DFT results

DFT (r2SCAN) predicts that dicobalt nitride (Pnnm, #58) ([010], [100] shear strain component = +1.8%) has a near-Fermi-level density of states (DOS, window half-width ≈ 0.2 eV) of 0.792 states/eV per atom, an energy difference ΔE with respect to the unstrained lattice of 1.362 meV/atom and a τ of 2.728 GPa.
SCAN predicts that Au2NbW (Pmmm, #47) has a near-Fermi-level density of states (DOS, window half-width ≈ 0.2 eV) of 0.766 states/eV per atom and an avg. Fermi velocity vF of 4.776 10⁵ m/s.
DFT (PBEsol) predicts that Ti2WZn (Fm-3m) has a near-Fermi-level density of states (DOS, window half-width ≈ 0.2 eV) of 0.953 states/eV per atom, an avg. Fermi velocity vF of 3.066 10⁵ m/s, a Voigt–Reuss–Hill shear modulus of 52.37 GPa, a VRH Young's modulus of 142.2 GPa, a direction-averaged Drude plasma frequency of 4.284 eV and a ρ0λ averaged over transport directions of 8.539 10⁻¹⁶ Ω m².
DFT (r2SCAN) gives HfPtNiZn (F-43m) (+1% biaxial strain in the (111) plane) a near-Fermi-level density of states (DOS, window half-width ≈ 0.2 eV) of 0.531 states/eV per atom, an avg. Fermi velocity vF of 5.445 10⁵ m/s, an energy difference ΔE with respect to the unstrained lattice of 2.432 meV/atom and a mean in-plane normal stress in the tension-positive convention of 2.574 GPa.
WC predicts that gamma′-Ni3Al (Pm-3m) (+1% uniaxial strain along [001]) has a near-Fermi-level density of states (DOS, window half-width ≈ 0.2 eV) of 1.082 states/eV per atom, an avg. Fermi velocity vF of 2.167 10⁵ m/s, a spin polarization ratio near the Fermi energy of -17.73 % and a highest spin moment of any atom of 0.148 μ_B. Experiment gives unstrained Ni3Al (cubic Cu3Au type (L1_2), Pm-3m) an ordered moment of 0.075 μB (for Ni, magnetisation).
mBEEF gives antiperovskite InLa3O a near-Fermi-level density of states (DOS, window half-width ≈ 0.2 eV) of 0.631 states/eV per atom.
AM05 gives Nb2Al (P63/mmc) a near-Fermi-level density of states (DOS, window half-width ≈ 0.2 eV) of 0.753 states/eV per atom.
WC gives CdCs2F6Na (Fm-3m, #225) (+3.6% equibiaxial strain in (001), other strain components zero) a near-Fermi-level density of states (DOS, window half-width ≈ 0.2 eV) of 0.881 states/eV per atom.
mBEEF gives Al2Ga2Mg (I4/mmm, #139) a near-Fermi-level density of states (DOS, window half-width ≈ 0.2 eV) of 0.290 states/eV per atom.
optB88-vdW predicts that RuTaW2 (F-43m, #216) has a near-Fermi-level density of states (DOS, window half-width ≈ 0.2 eV) of 0.747 states/eV per atom and an avg. Fermi velocity vF of 4.150 10⁵ m/s.
AM05 predicts that As2Pd2Y (P-3m1, #164) (keeping the YCu2As2 lattice) has a near-Fermi-level density of states (DOS, window half-width ≈ 0.2 eV) of 0.505 states/eV per atom.
MS-B86bl gives Al3NiW2 (R-3m, #166) a near-Fermi-level density of states (DOS, window half-width ≈ 0.2 eV) of 0.410 states/eV per atom.
DFT (r2SCAN) gives FePt (P4/nmm) (remark: doubtful: it relaxed to a cell whose proportions differ from the given one's by over 8%) a near-Fermi-level density of states (DOS, window half-width ≈ 0.2 eV) of 0.624 states/eV per atom, an avg. Fermi velocity vF of 4.079 10⁵ m/s, a spin polarization ratio near the Fermi energy of -62.73 % and a highest spin moment of any atom of 3.128 μ_B. As measured, FePt (chemically ordered) has an ordered moment of 2.8 μB (for Fe, neutron diffraction).
rMS-RPBEl predicts that RuTa2W (Fm-3m, #225) (remark: doubtful: the average over energy may be far from the value at the Fermi level itself, and can even change the other way) has a near-Fermi-level density of states (DOS, window half-width ≈ 0.2 eV) of 0.333 states/eV per atom.
DFT-LDA predicts that CuInMg2 (Cmmm, #65) has a near-Fermi-level density of states (DOS, window half-width ≈ 0.2 eV) of 0.292 states/eV per atom and an avg. Fermi velocity vF of 10.09 10⁵ m/s.
WC predicts that CaGa4Pt2Sr (Amm2, #38) has a near-Fermi-level density of states (DOS, window half-width ≈ 0.2 eV) of 0.433 states/eV per atom.
DFT-LDA gives SrAu2P (I-4m2) a near-Fermi-level density of states (DOS, window half-width ≈ 0.2 eV) of 0.491 states/eV per atom and an avg. Fermi velocity vF of 3.937 10⁵ m/s.
DFT (r2SCAN) predicts that chromium monoxide (P4_2/mmc, #131) (remark: not the ground state) has a near-Fermi-level density of states (DOS, window half-width ≈ 0.2 eV) of 0.267 states/eV per atom, an avg. Fermi velocity vF of 4.964 10⁵ m/s, a spin polarization ratio near the Fermi energy of -32.52 % and a highest spin moment of any atom of 2.806 μ_B.
MS2 gives Ag3Zn (Pm-3m, #221) a near-Fermi-level density of states (DOS, window half-width ≈ 0.2 eV) of 0.269 states/eV per atom and an avg. Fermi velocity vF of 12.23 10⁵ m/s.
hybrid DFT (HSE06) gives ordered Ta0.5Nb0.5Zn (P4/mmm, #123) a near-Fermi-level density of states (DOS, window half-width ≈ 0.2 eV) of 0.348 states/eV per atom.
hybrid DFT (HSE06) gives Nb2Ru (P-3m1, #164) (at a pressure of 8 GPa) a near-Fermi-level density of states (DOS, window half-width ≈ 0.2 eV) of 0.315 states/eV per atom.
DFT (r2SCAN) gives AlCaGa3 (I4mm, #107) (at a pressure of 8 GPa) a near-Fermi-level density of states (DOS, window half-width ≈ 0.2 eV) of 0.167 states/eV per atom.
DFT (PBEsol) gives HfNb2Ta2 (C2/m, #12) (keeping the TiTa2Nb2 lattice) a near-Fermi-level density of states (DOS, window half-width ≈ 0.2 eV) of 1.444 states/eV per atom.
DFT (PBEsol) gives AuZn5 (P-62m) a near-Fermi-level density of states (DOS, window half-width ≈ 0.2 eV) of 0.173 states/eV per atom.